We ran BEEF-vdW on Cu6AgGe (space group #38) and found that its density of states within about 0.4 eV of the Fermi level is 0.273 states/eV per atom.
When Sc4SiTe3 (space group #13) is calculated with HSE12, the density of states within about 0.4 eV of the Fermi level is 0.324 states/eV per atom.
We ran r²SCAN on a chlorine atom occupying a phosphorus lattice site (Cl_P) in ScSrP (space group #129) (site fraction 1/8) and found that its density of states within about 0.4 eV of the Fermi level is 0.762 states/eV per atom.
When SnInMg14 (space group #123) is calculated with AM05, the density of states within about 0.4 eV of the Fermi level is 0.416 states/eV per atom.
We ran PBEsol on Pt5MnP (space group #123) and found that its density of states within about 0.4 eV of the Fermi level is 0.470 states/eV per atom, its spin polarisation near the Fermi level is 38.45 %, its largest spin moment on one atom is 3.849 μB and its orbital moment of the most magnetic element is 0.018 μB. In experiments on it, the ordered moment is 3.051 μB (for Mn, 9 K, powder neutron diffraction).
When YbPdCu4 (space group F-43m) is calculated with r2SCAN+SOC (remark: doubtful: the average over energy may be far from the value at the Fermi level itself, and can even change the other way), the density of states within about 0.4 eV of the Fermi level is 1.828 states/eV per atom.
We ran HSE06 on a platinum atom occupying a nickel lattice site (Pt_Ni) in NiZr4P (space group #124) (dopant: Pt, 25%) and found that its density of states within about 0.4 eV of the Fermi level is 0.643 states/eV per atom.
When SnAgLu (space group #189) is calculated with PBEsol, the density of states within about 0.4 eV of the Fermi level is 0.193 states/eV per atom.
We ran HSE12s on NbB (space group I41/amd) and found that its density of states within about 0.4 eV of the Fermi level is 0.228 states/eV per atom.
When Al2Ga4Ag2Mg3 (space group #164) is calculated with LDA, the density of states within about 0.4 eV of the Fermi level is 0.283 states/eV per atom.
When Al3Ga2Ti (space group #115) is calculated with optPBE-vdW, the density of states within about 0.4 eV of the Fermi level is 0.462 states/eV per atom.
When Ag3Al5 (space group P2/m) is calculated with MS-PBEl, the density of states within about 0.4 eV of the Fermi level is 0.302 states/eV per atom.
We ran PBEsol on a barium atom occupying an yttrium lattice site (Ba_Y) in VYOSe2 (space group #12) (site fraction 1/6) and found that its density of states within about 0.4 eV of the Fermi level is 0.552 states/eV per atom, its spin polarisation near the Fermi level is 89.87 %, its net spin moment of the cell is 11.21 μB and its largest spin moment on one atom is 1.870 μB.
We ran r2SCAN+SOC on a gallium atom occupying a zinc lattice site (Ga_Zn) in Al2ZnCu4Ti (space group #123) (site fraction 1/4) and found that its density of states within about 0.4 eV of the Fermi level is 0.376 states/eV per atom.
We ran vdW-DF-cx on Li substituting for Pt (next to 3 Pt and 3 Te) in Pt2Te3 (space group C2/m) (1 in 12) and found that its density of states within about 0.4 eV of the Fermi level is 0.375 states/eV per atom.
We ran PBEsol on neutral antisite nickel on the tin sublattice (Ni_Sn) (6-fold site) in Sn4Ni3 (space group #166) (28-atom simulation cell) and found that its density of states within about 0.4 eV of the Fermi level is 0.523 states/eV per atom.
When Mo substituting for V in VAgGa (space group P4/nmm) (1 in 8) is calculated with HSEsol, the density of states within about 0.4 eV of the Fermi level is 0.317 states/eV per atom.
We ran r2SCAN+rVV10 on Ga substituting for Ge in V6AlGe (space group Pm-3) (1 in 4) and found that its density of states within about 0.4 eV of the Fermi level is 1.188 states/eV per atom, its spin polarisation near the Fermi level is -16.66 %, its net spin moment of the cell is 10.48 μB and its largest spin moment on one atom is 0.390 μB.
When a germanium atom occupying an aluminum lattice site (Ge_Al) (next to 6 Al and 6 V) in Al3V2 (space group #83) (site fraction 1/18) is calculated with HSE06, the density of states within about 0.4 eV of the Fermi level is 0.436 states/eV per atom.
When Zr6BI12 (space group #148) is calculated with BEEF-vdW, the density of states within about 0.4 eV of the Fermi level is 0.178 states/eV per atom.
We ran HSE06 on Ag2Ni3Co5 (space group #156) (remark: doubtful: the cells may be in different spin or electronic states, so their differences needn't come from the stated change) and found that its density of states within about 0.4 eV of the Fermi level is 0.268 states/eV per atom, its spin polarisation near the Fermi level is -17.69 % and its largest spin moment on one atom is 2.294 μB.
We ran r2SCAN+SOC on Cd substituting for Ca in CaAl4 (space group I4/mmm) (1 in 9) and found that its density of states within about 0.4 eV of the Fermi level is 0.310 states/eV per atom.
When a nickel atom occupying a silicon lattice site (Ni_Si) in ThSiSe (space group #139) (site fraction 1/10) is calculated with HSE12 (remark: doubtful), the density of states within about 0.4 eV of the Fermi level is 0.172 states/eV per atom.
We ran LDA on In substituting for Sn in Ca4SnP (space group P4/mmm) (1 in 4) and found that its density of states within about 0.4 eV of the Fermi level is 0.479 states/eV per atom.